MgFe2O4 (P4122): theory against experiment

Volume: calculated: r²SCAN 10.39 Å³/atom; r²SCAN+U 10.51 Å³/atom | measured: 9.98 Å³/atom (diffraction)